1. Al1 Nb1 (space group I4₁/amd): r2SCAN basal-plane ρλ 18.00 10⁻¹⁶ Ω m², c-axis resistivity scaling figure of merit (ρ0λ) 8.315 10⁻¹⁶ Ω m²
2. alpha-GeTe, (0001) in-plane biaxial strain of +1%: revPBE me* 0.27 mₑ
3. α-quartz SiO₂ (space group P3₁21), +3.6% uniaxial deformation along [0001]: PET-MAD-S 1.6 (machine-learned potential) E(ε) − E(0) 5.100 meV/atom, stress along the uniaxial loading direction (positive for tension) 3.561 GPa
4. 1T-LiTiS₂: PBEsol cell volume per atom 15.3 Å³ per atom; vs measured: volume = 16.03 Å³/atom (diffraction)
5. zincite (ZnO), at a pressure of 4 GPa: Tersoff (force field) cell volume per atom 11.5 Å³ per atom; vs measured: ZnO (P63mc) at ambient pressure: volume = 11.90 Å³/atom (293 K, diffraction)
6. As3 In4 Sb1 (space group P3m1): GFN1-xTB (tight binding) cell volume per atom 29.7 Å³ per atom
7. K3LiF4 (space group Pm-3m): r2SCAN cell volume per atom 17.1 Å³ per atom
8. Mg1 O1 (space group Fm3̄m): LDA cell volume per atom 9.0 Å³ per atom; vs measured: volume = 9.33 Å³/atom (diffraction)
9. As2 Ta1 (space group I4/mmm): PBE cell volume per atom 17.0 Å³ per atom
10. Hf2 Pd1 (space group I4/mmm): PBE mean density of states in a window of roughly ±0.2 eV centred on EF 0.661 states/eV per atom, avg. Fermi velocity vF 4.476 10⁵ m/s
11. L12 TiPd3 (space group Pm-3m): PBEsol avg. Fermi velocity vF 2.525 10⁵ m/s, Drude plasma energy ħω_p averaged over directions 2.603 eV, bulk resistivity × MFP, directional mean 32.34 10⁻¹⁶ Ω m²
12. CuAu-ordered InGaP₂: HSE06@PBE calculated Eg^dir 1.751 eV; vs measured: InGaP2 (alloy, F-43m): band gap = 1.9 eV (295 K)
13. Hg1 S1 Se2 Zn2 (space group I4̄m2): PET-OMAD-S (machine-learned potential) arithmetic mean of the Voigt and Reuss shear moduli 23.51 GPa, modulus of elasticity (Hill average) 62.64 GPa, C11 99.85 GPa, C12 33.06 GPa, C13 52.94 GPa, C33 83.34 GPa
14. Al3 Pt2 (space group P3̄m1), +0.5% uniaxial deformation along [0001]: PBEsol cell length a 4.197 angstrom, lattice constant c 5.213 angstrom, density 9.835 g/cm3, average nearest-neighbor distance 2.522 angstrom, min. Pt–1NN distance 2.509 angstrom, d_max from Pt to its first coordination shell 2.973 angstrom; vs measured: unstrained Al3 Pt2 (Ni2Al3 type, P-3m1): a = 4.208, c = 5.172 Å; unstrained Al3 Pt2 (phase not stated): density = 9.862 g/cm³ (phase stable below 1794 K, X-ray)
15. HfZr2N3 (space group I4/mmm): LAK mean density of states in a window of roughly ±0.2 eV centred on EF 0.295 states/eV per atom
16. gamma-MoC, +1.5% strain along the [112̄0] axis, no transverse cell relaxation: PBEsol mean density of states in a window of roughly ±0.2 eV centred on EF 0.213 states/eV per atom, avg. Fermi velocity vF 5.666 10⁵ m/s, Drude plasma energy ħω_p averaged over directions 4.236 eV, bulk resistivity × MFP, directional mean 16.30 10⁻¹⁶ Ω m², E(ε) − E(0) 4.568 meV/atom, stress along the uniaxial loading direction (positive for tension) 9.324 GPa
17. B1 Nb2 (space group P3̄m1), constrained to the Nb₂C lattice: SevenNet-0 (machine-learned potential) C11 273.8 GPa, C12 185.6 GPa, C13 170.1 GPa, C33 262.9 GPa, C44 -9.90 GPa
18. A15 V₃Si: PBEsol (remark: without LO-TO splitting) highest phonon wavenumber at q = 0 (without LO–TO splitting) 353 cm⁻¹
19. CdCl2-type CdBr₂ (space group R3̄m), +4.5% strain along the [112̄0] axis, no transverse cell relaxation: LDA calculated Eg^dir 2.629 eV; vs measured: unstrained CdBr2 (R-3m): band gap = 4.5 eV
20. K2 S1 (space group Fm3̄m), +2% uniaxial deformation along [111]: HSE06@PBE calculated band gap 3.32 eV
21. Mg1 O2 Zn1 (space group P4/mmm), under +3% shear between [001] and [100]: PBEsol (remark: doubtful) directionally averaged hole effective mass (harmonic mean) 0.742 mₑ
22. cubic perovskite CsCdF₃, (001) in-plane biaxial strain of +2%: r2SCAN calculated Eg^dir 5.039 eV
23. Ta2RuAl5 (space group P4/mmm): MACE-MPA-0 (machine-learned potential) (remark: without LO-TO splitting) highest phonon wavenumber at q = 0 (without LO–TO splitting) 356 cm⁻¹
24. rock-salt ScAs (space group Fm-3m): PBEsol total EPC strength λ 0.118, conduction-electron mean free path at 300 K 27.73 nm
25. gahnite (ZnAl₂O₄): PBEsol wavenumber of the lowest-lying optical phonon at the Brillouin zone centre (negative if imaginary) 188.6 cm⁻¹, average lattice thermal conductivity at 300 K 29.07 W/(m·K), isotopically pure lattice thermal conductivity κ_pure at 300 K, averaged over x, y and z 29.88 W/(m·K); vs measured: thermal conductivity = 27.3 W/(m K) (ceramic, 97.0% dense, xenon flash)
26. Ag2 Br1 Cl1 (space group P4/mmm): PET-OMAD-S (machine-learned potential) bulk modulus 52 GPa
27. Al1 Ga1 N2 (space group R3̄m), (112̄0) in-plane biaxial strain of +1%: PBEsol cell volume per atom 9.0 Å³ per atom
28. Ca1 Mg2 Sb2 (space group P3̄m1), (0001) in-plane biaxial strain of +1%: HSE06 calculated band gap 1.19 eV
29. Cd1 O2 Zn1 (space group R3m): LDA calculated band gap 0.00 eV
30. In4P3Bi (space group P-43m): PBEsol arithmetic mean of the Voigt and Reuss shear moduli 25.23 GPa, modulus of elasticity (Hill average) 65.73 GPa, C11 78.53 GPa, C12 44.12 GPa, C44 32.60 GPa, Poisson's ratio (Voigt–Reuss–Hill average) 0.303
31. NbV3 (space group Fm-3m): PET-OMAD-S (machine-learned potential) E_form 0.05 eV per atom
32. I1 N1 Sr2 (space group R3̄m): PBEsol cell volume per atom 26.2 Å³ per atom; vs measured: volume = 26.83 Å³/atom (diffraction)